First-principles data

Task: estimate the DFT-LDA result for ordered Hf0.5Zr0.5O2 (P-4m2, no. 115) (biaxially strained by -1.5% in the (001) plane).
Answer: calculated bandgap 4.28 eV

Q: What does HSE06 hybrid DFT give for Sn3In2O6 (tin indium oxide) (I4/mmm, no. 139) (in the Pb3In2O6 lattice)?
A: The calculated bandgap is 0.86 eV.

Task: estimate the r2SCAN+rVV10 result for cadmium metavanadate (Fm-3m, no. 225) (5 GPa).
Answer: calculated bandgap 0.26 eV

Task: estimate the rev-vdW-DF2 result for C3GePb3Sn (P3m1, no. 156).
Answer: calculated bandgap 0.00 eV

Q: What does GLLB-SC give for ZrSn2S6 (C2/m) (-0.75% biaxial strain in the (001) plane)?
A: The calculated bandgap is 1.77 eV.

Q: What does DFT (PBEsol) give for CHfSiTi (R3m, no. 160) (+4.5% (0001) biaxial strain, out-of-plane dimension fixed)?
A: The calculated bandgap is 0.00 eV.

Q: What does HSE06@PBE give for LaPb2NbO6 (lanthanum lead niobium oxide) (Amm2, no. 38) (biaxially strained by -0.75% in the (001) plane)?
A: The calculated bandgap is 3.94 eV.

Q: What does DFT-LDA give for intermetallic ZrNiAl (P-62m, no. 189)?
A: The calculated bandgap is 0.00 eV.

Experiment gives unstrained GaAs (zincblende, F-43m) a band gap of 1.42 eV (297 K, earlier measurement quoted from literature).
Q: What does PBE0@PBE give for zinc-blende gallium(III) arsenide (under +6.75% shear between [110] and [001])?
A: The calculated bandgap is 1.04 eV.

Task: estimate the DFT (PBE) result for ordered Cd0.25Hg0.25Zn0.5Se (P3m1, no. 156) (biaxially strained by +2% in the (11-20) plane).
Answer: calculated bandgap 0.00 eV

Task: estimate the PBE0 result for ordered AlAs0.25Sb0.75 (Cm, no. 8) (biaxially strained by -0.75% in the (010) plane).
Answer: calculated bandgap 2.05 eV

In the lab, unstrained AlN3Ti4 (P63/mmc) shows a band gap of 0 eV (a metal, no gap).
Q: What does DFT (PBE) give for 413 MAX phase AlN3Ti4 (biaxially strained by +1% in the (0001) plane)?
A: The calculated bandgap is 0.00 eV.

Task: estimate the DFT (PBEsol) result for intermetallic PdAu7 (Cmmm, no. 65) (-3% strain along [100], no Poisson relaxation).
Answer: calculated bandgap 0.00 eV

Task: estimate the r2SCAN+rVV10 result for AgCl2I2Sb (P3m1, no. 156).
Answer: calculated bandgap 0.00 eV

Q: What does DFT (PBE) give for cotunnite-type barium iodide (uniaxially strained by +1.5% along [100])?
A: The calculated bandgap is 3.48 eV.

Task: estimate the DFT-LDA result for MoHfC2 (P-3m1).
Answer: calculated bandgap 0.00 eV

Task: estimate the rSCAN result for Ag2ReMoO6 (silver rhenium molybdenum oxide) (R-3, no. 148).
Answer: calculated bandgap 0.00 eV

Task: estimate the HSE06@PBE result for FLuSe (R-3m, no. 166).
Answer: calculated bandgap 2.57 eV

Q: What does HSE06@PBE give for zinc silicofluoride (P4/mmm, no. 123)?
A: The calculated bandgap is 2.95 eV.

As measured, In0.5Ga0.5N (alloy, wurtzite, P63mc) has a band gap of 1.75 eV (film, 295 K, optical absorption).
Q: What does HSE06@PBE give for ordered In0.5Ga0.5N (P3m1, no. 156)?
A: The calculated bandgap is 1.08 eV.

Measurements on TiO2 (P42/mnm) find a band gap of 3.02 eV (rutile, direct).
Task: estimate the HSEsol result for rutile TiO2 (P42/mnm).
Answer: calculated bandgap 3.36 eV

Task: estimate the DFT (PBE) result for In3GaO6 (R3) (-3% biaxial strain in the (0001) plane, other dimensions held).
Answer: calculated bandgap 1.81 eV

Task: estimate the DFT (PBE) result for ordered Ba0.5Sr0.5HfO3 (Cmmm, no. 65).
Answer: calculated bandgap 3.66 eV

Q: What does DFT (PBEsol) give for a two-dimensional (2D) nanosheet of SSeTa (in-plane strain: +2%, biaxial)?
A: The calculated bandgap is 0.00 eV.

Experimentally, Sb (amorphous) has a band gap of 0.1 eV.
Q: What does rev-vdW-DF2 give for antimony (R-3m, no. 166)?
A: The calculated bandgap is 0.00 eV.

Q: What does DFT (PBEsol) give for BaBiFeO6Pb (F-43m, no. 216) (magnetic moments reversed on every other (001) plane)?
A: The calculated bandgap is 0.00 eV.

In experiments on Cu3PSe4 (Pmn21), the optical gap is 1.4 eV (at room temperature, by diffuse reflectance, on a powder).
Q: What does mBJ give for copper selenophosphate (Pmn2_1, no. 31) (biaxially strained by -0.5% in the (100) plane)?
A: The calculated bandgap is 0.62 eV.

Q: What does r2SCAN meta-GGA give for MoO12Te3 (P4mm, no. 99) (in the W3MoO12 lattice) (remark: doubtful: the gap is so narrow that the bands may be crossed or inverted)?
A: The calculated bandgap is 0.06 eV.

In experiments on NbN (Fm-3m), the band gap is 0 eV (a metal, no gap).
Task: estimate the HSE06 hybrid DFT result for anti-NiAs-type niobium mononitride.
Answer: calculated bandgap 0.00 eV

Task: estimate the HSEsol result for MgPbSSe (P4/mmm, no. 123) (remark: doubtful: so small a gap may close between the k-points).
Answer: calculated bandgap 0.04 eV

Task: estimate the HSE06@PBE result for BaSr2MgGe2O8 (P-3m1).
Answer: calculated bandgap 5.47 eV

Measurements on Zr0.5Ti0.5O2 (alloy, Pbcn) at ambient pressure find a band gap of 3.65 eV (diffuse reflectance at room temperature).
Q: What does DFT (PBE) give for ordered Zr0.5Ti0.5O2 (P-4m2, no. 115) (5 GPa)?
A: The calculated bandgap is 2.41 eV.